Compound & Symmetry & System & Method & Remark & Highest-frequency Γ mode without LO–TO splitting [cm⁻¹] & lab value \\
\hline
ZnGeN$_2$ (zinc germanium dinitride) & R3m, rhombohedral & +1.6% (0001) biaxial strain, out-of-plane dimension fixed & PET-MAD-S 1.6 (machine-learned potential) & without LO-TO splitting & 783 & unstrained ZnGeN2 (Pna21): highest zone-centre phonon 785.9 cm⁻¹ (single crystal, polarized micro-Raman) \\
ZrTiCo2Sb2 & P-4m2 & - & DFT-LDA & without LO-TO splitting & 270 & - \\
L12 AuPd$_3$ & - & - & MACE-MPA-0 (machine-learned potential) & without LO-TO splitting & 183 & - \\
TiSTe & - & freestanding sheet, both in-plane lattice constants changed by -2% & SevenNet-l3i5 (machine-learned potential) & without LO-TO splitting & 322 & - \\
L10 PdNi & - & - & PET-OMat-S (machine-learned potential) & without LO-TO splitting & 239 & - \\
gallium(III) antimonide-I & - & - & DFT-LDA & without LO-TO splitting & 229 & highest zone-centre phonon 226 cm⁻¹ (by Raman scattering, on a bulk sample) \\
Ag$_3$Al & Fm-3m, cubic & - & EAM (force field) & without LO-TO splitting & 201 & - \\
pyrite-type germanium oxide & - & at 6 GPa & CHGNet 0.3.0+D3(BJ) (machine-learned potential) & without LO-TO splitting & 692 & GeO2 (rutile, P42/mnm) at ambient pressure: highest zone-centre phonon 870 cm⁻¹ (single crystal, nonpolarized backscattering Raman) \\
monoclinic indium(II) selenide & - & +0.75% (010) biaxial strain & PBE+D3 & doubtful: it relaxed to a cell whose proportions differ from the given one's by over 8%; without LO-TO splitting & 213 & unstrained InSe (γ (3R), R3m): highest zone-centre phonon 225 cm⁻¹ (single crystal, A1 nonpolar mode, Raman scattering) \\
MnMg$_2$In & Fm-3m, cubic & - & DFT (PBE) & without LO-TO splitting & 216 & - \\
Ge$_2$SeTe & P4/mmm, tetragonal & at 1 GPa & DFT (PBEsol) & without LO-TO splitting & 111 & - \\
ThSn$_3$ & Pm-3m, cubic & keeping the ThRh$_3$ lattice & SevenNet-0 (machine-learned potential) & without LO-TO splitting & 267 & - \\
GeSiO$_4$ & Cmmm, orthorhombic & keeping the SnSiO$_4$ lattice & DFT (PBE) & without LO-TO splitting & 692 & - \\
AgAu$_2$Sn & F-43m, cubic & - & PET-MAD-S 1.6 (machine-learned potential) & without LO-TO splitting & 114 & - \\
ScPb$_2$TaO$_6$ & Amm2, orthorhombic & +2% (001) biaxial strain & PET-OMat-S (machine-learned potential) & without LO-TO splitting & 678 & unstrained ScPb2TaO6 (Fm-3m): highest zone-centre phonon 830 cm⁻¹ (Raman scattering) \\
Lu$_2$GaAlO$_6$ & R3, rhombohedral & - & SevenNet-l3i5 (machine-learned potential) & without LO-TO splitting & 645 & - \\
YTi$_3$N$_4$ & Pm-3m, cubic & - & PET-OMat-S (machine-learned potential) & without LO-TO splitting & 678 & - \\
BaZrSn$_2$O$_7$ & Imma, orthorhombic & - & SevenNet-l3i5+D3(BJ) (machine-learned potential) & without LO-TO splitting & 801 & - \\
YRh$_2$Si$_2$ & I4/mmm, tetragonal & - & DFT (PBEsol) & without LO-TO splitting & 458 & - \\
YTaO$_4$ (yttrium orthotantalate) & P-4m2, tetragonal & - & DFT (PBEsol) & without LO-TO splitting & 664 & YTaO4 (C2/c): highest zone-centre phonon 825 cm⁻¹ (powder, Raman at room temperature) \\
HfSiC2 & P3m1 & - & r2SCAN meta-GGA & without LO-TO splitting & 831 & - \\
Mg$_2$HgSeTe$_2$ & I-4m2, tetragonal & +3.6% (001) biaxial strain, out-of-plane dimension fixed & DFT (PBE) & without LO-TO splitting & 256 & - \\
CsCl-type LaZn & - & -3% (111) biaxial strain & DFT-LDA & without LO-TO splitting & 138 & - \\
MgZn$_2$Se$_3$ & P3m1, trigonal & - & DFT (PBE) & without LO-TO splitting & 297 & - \\